DFT results

formula, space group, system, theory, volume [Å³/atom], measured
h-LiMnBO3, -, -, r2SCAN, 10, volume = 10.11 Å³/atom (diffraction)
TiZn2, "P6/mmm, no. 191", -, r2SCAN, 15, TiZn2 (P63/mmc): volume = 15.19 Å³/atom (diffraction)
KMnSn, "P4/nmm, no. 129", -, PBE, 31, -
Lu2Co17, P63/mmc, -, r2SCAN, 12, -
YNiSi2, "Cmcm, no. 63", -, r2SCAN, 16, -
Dy2SbO2, I4/mmm, -, r2SCAN, 19, -
TiCl2, "P42/mnm, no. 136", -, r2SCAN+U+rVV10, 23, -
VCo3B2, "P6/mmm, no. 191", -, r2SCAN, 9, -
Mn2Os, "Cmcm, no. 63", -, r2SCAN, 14, -
V5InC4, "R-3m, no. 166", -, r2SCAN, 11, -
Rb3MgPd2F9, "P4/mmm, no. 123", -, r2SCAN, 15, -
ClO, "P-1, no. 2", -, r2SCAN+D4, 21, -
Mg(SO3F)2·H2O, "P2/c, no. 13", -, HSE06+D3, 13, -
Ti2ReO6, "P42/mnm, no. 136", -, r2SCAN, 11, -
FeNi6Ge, "Fm-3m, no. 225", -, r2SCAN, 11, -
CuNiCl3, "Cmc21, no. 36", -, r2SCAN+U, 19, -
RaBaSiS4, "Pnma, no. 62", -, r2SCAN+rVV10, 28, -
Si2O3(OH)2·3H2O, "P1, no. 1", -, r2SCAN, 11, -
Na2Tl10O5Cl2, "P2/m, no. 10", -, r2SCAN+rVV10, 23, -
Cs3Ag2CrTe3, P4/nmm, -, r2SCAN, 36, -
RuOCl2, "Immm, no. 71", -, r2SCAN+rVV10, 18, -
Hf3Pd2, "I4/mmm, no. 139", no spin, r2SCAN, 19, -
RhH2, "Pnnm, no. 58", -, r2SCAN, 7, -
LiGdCl4, "I41/a, no. 88", -, PBE, 23, volume = 22.91 Å³/atom (diffraction)